Q: What does GGA-PBEsol give for MgMo4Al in C2/m ((001) in-plane biaxial strain of +2.4%, no out-of-plane cell relaxation)?
A: The average DOS within approximately ±0.2 eV of the Fermi level is 0.747 states/eV per atom, the strain energy is 18.90 meV per atom and the ⟨σ_∥⟩ (tension positive) is 7.917 GPa.

Q: What does optB88-vdW give for ordered NiSi0.25Ge0.75 in Pm (+1.6% (010) biaxial strain)?
A: The average DOS within approximately ±0.2 eV of the Fermi level is 0.344 states/eV per atom.

Q: What does rSCAN give for copper indium telluride in R-3m?
A: The average DOS within approximately ±0.2 eV of the Fermi level is 0.586 states/eV per atom and the avg. Fermi velocity v_F is 6.291 10⁵ m/s.

Task: estimate the GGA-PBEsol result for B2 MgLa in Pm-3m.
Answer: average DOS within approximately ±0.2 eV of the Fermi level 1.008 states/eV per atom, avg. Fermi velocity v_F 3.741 10⁵ m/s, isotropic shear modulus μ (Hill approximation) 21.83 GPa, isotropic Young's modulus in the Voigt–Reuss–Hill (VRH) scheme 54.76 GPa, second-order elastic constant C11 48.94 GPa and second-order elastic constant C12 31.15 GPa

Task: estimate the r²SCAN result for ordered Sn0.5Ge0.5 in R3m.
Answer: average DOS within approximately ±0.2 eV of the Fermi level 0.079 states/eV per atom

Task: estimate the TPSS result for 4H-Au in P63/mmc.
Answer: average DOS within approximately ±0.2 eV of the Fermi level 0.290 states/eV per atom

Q: What does AM05 give for FeNiB2 in Amm2 (-2% uniaxial strain parallel to [010])?
A: The average DOS within approximately ±0.2 eV of the Fermi level is 0.476 states/eV per atom, the avg. Fermi velocity v_F is 2.636 10⁵ m/s, the spin polarisation near the Fermi level is 3.24 % and the largest local magnetic moment (spin contribution) is 0.656 μ_B.

Q: What does rev-vdW-DF2 give for RuCu2Al6 in I4/mmm?
A: The average DOS within approximately ±0.2 eV of the Fermi level is 0.427 states/eV per atom.

Task: estimate the r²SCAN result for Mn2PtPdNi4 in Pmmm.
Answer: average DOS within approximately ±0.2 eV of the Fermi level 0.502 states/eV per atom, spin polarisation near the Fermi level -22.98 % and largest local magnetic moment (spin contribution) 3.747 μ_B

Task: estimate the LDA result for Pt3PdGe2Si2 in Pm (at a pressure of 4 GPa).
Answer: average DOS within approximately ±0.2 eV of the Fermi level 0.239 states/eV per atom

Q: What does GGA-PBEsol give for NiCo2Si in Fm-3m?
A: The average DOS within approximately ±0.2 eV of the Fermi level is 1.333 states/eV per atom, the avg. Fermi velocity v_F is 2.084 10⁵ m/s, the spin polarisation near the Fermi level is -54.24 % and the largest local magnetic moment (spin contribution) is 0.804 μ_B.

Task: estimate the GGA-PBEsol result for fct iron platinum.
Answer: average DOS within approximately ±0.2 eV of the Fermi level 0.639 states/eV per atom, avg. Fermi velocity v_F 5.072 10⁵ m/s, spin polarisation near the Fermi level -35.73 % and largest local magnetic moment (spin contribution) 2.834 μ_B
In experiments on it, the ordered moment is 2.8 μB (for Fe, by neutron diffraction, on a bulk sample).

Q: What does r²SCAN give for 3R-CaGe2 in R-3m?
A: The average DOS within approximately ±0.2 eV of the Fermi level is 0.134 states/eV per atom.

Task: estimate the GGA-PBE result for Ti3VWC5 in R3m.
Answer: average DOS within approximately ±0.2 eV of the Fermi level 0.401 states/eV per atom

Task: estimate the LDA result for HfRuTiN3 in P3m1 (on the lattice of HfZrTiN3).
Answer: average DOS within approximately ±0.2 eV of the Fermi level 0.576 states/eV per atom

Task: estimate the GGA-PBEsol result for WReSSe3 in P3m1.
Answer: average DOS within approximately ±0.2 eV of the Fermi level 0.449 states/eV per atom

Task: estimate the WC result for Ag in C2/m (+2.4% biaxial strain in the (001) plane, other dimensions held).
Answer: average DOS within approximately ±0.2 eV of the Fermi level 0.285 states/eV per atom and avg. Fermi velocity v_F 13.65 10⁵ m/s

Q: What does GGA-PBE give for RbMnTe2 in I-4m2 (+3% (001) biaxial strain)?
A: The average DOS within approximately ±0.2 eV of the Fermi level is 0.445 states/eV per atom, the avg. Fermi velocity v_F is 3.740 10⁵ m/s, the spin polarisation near the Fermi level is 99.89 % and the largest local magnetic moment (spin contribution) is 3.664 μ_B.

Task: estimate the MS2 result for Co2PtSi6 in P-3m1.
Answer: average DOS within approximately ±0.2 eV of the Fermi level 0.249 states/eV per atom

Q: What does LDA give for PbHgSe2 in P4/mmm (at a pressure of 1.5 GPa)?
A: The average DOS within approximately ±0.2 eV of the Fermi level is 0.248 states/eV per atom and the avg. Fermi velocity v_F is 7.216 10⁵ m/s.

Q: What does r²SCAN give for Li2Ag3 in I4/mmm ((001) in-plane biaxial strain of +2.4%, no out-of-plane cell relaxation) (remark: doubtful: the k-mesh, or the interpolation on it, may be too coarse)?
A: The average DOS within approximately ±0.2 eV of the Fermi level is 0.269 states/eV per atom.

Q: What does GGA-PBEsol give for Co3Si2 in P-6m2 (lattice fixed to that of Ru3Si2)?
A: The average DOS within approximately ±0.2 eV of the Fermi level is 1.264 states/eV per atom, the spin polarisation near the Fermi level is -52.23 % and the largest local magnetic moment (spin contribution) is 1.105 μ_B.

Q: What does r²SCAN give for a two-dimensional structure of SnReS4?
A: The average DOS within approximately ±0.2 eV of the Fermi level is 0.141 states/eV per atom.

Task: estimate the GGA-PBE result for Pd4Se in P-42_1c (+1% (001) biaxial strain).
Answer: average DOS within approximately ±0.2 eV of the Fermi level 0.485 states/eV per atom

Q: What does GGA-PBEsol give for HfTaV2Si4 in Pmmm?
A: The average DOS within approximately ±0.2 eV of the Fermi level is 0.593 states/eV per atom.

Task: estimate the SCAN result for ZrN in P63/mmc (started as P-3m1).
Answer: average DOS within approximately ±0.2 eV of the Fermi level 0.253 states/eV per atom and relative total energy (P63/mmc phase taken as zero) 0.00 meV per atom

Task: estimate the GGA-PBE result for AlB2-type vanadium diboride (-1% (0001) biaxial strain).
Answer: average DOS within approximately ±0.2 eV of the Fermi level 0.417 states/eV per atom, avg. Fermi velocity v_F 4.845 10⁵ m/s, strain energy 3.705 meV per atom and ⟨σ_∥⟩ (tension positive) -7.598 GPa

Q: What does GGA-PBE give for CuBiO3 in R-3c (remark: doubtful)?
A: The average DOS within approximately ±0.2 eV of the Fermi level is 0.444 states/eV per atom.

Task: estimate the GGA-PBE result for Ba2MnNiO6 in P4/mmm (+0.5% uniaxial strain parallel to [110]).
Answer: average DOS within approximately ±0.2 eV of the Fermi level 0.949 states/eV per atom, spin polarisation near the Fermi level 1.60 %, largest local magnetic moment (spin contribution) 2.392 μ_B, strain energy 0.187 meV per atom and stress along the uniaxial loading direction (positive for tension) 0.933 GPa

Q: What does GGA-PBEsol give for MoCo2 in Fd-3m (+2.4% (001) biaxial strain)?
A: The average DOS within approximately ±0.2 eV of the Fermi level is 1.616 states/eV per atom, the spin polarisation near the Fermi level is -29.13 %, the largest local magnetic moment (spin contribution) is 0.751 μ_B and the ⟨σ_∥⟩ (tension positive) is 9.839 GPa.

Task: estimate the GGA-PBE result for L10-ordered MnGa (at a pressure of 3 GPa).
Answer: average DOS within approximately ±0.2 eV of the Fermi level 0.461 states/eV per atom, avg. Fermi velocity v_F 5.224 10⁵ m/s, spin polarisation near the Fermi level -26.69 % and largest local magnetic moment (spin contribution) 2.482 μ_B

Q: What does GGA-PBEsol give for PtNiGeSi in Pm ((001) in-plane biaxial strain of +3%, no out-of-plane cell relaxation)?
A: The average DOS within approximately ±0.2 eV of the Fermi level is 0.362 states/eV per atom.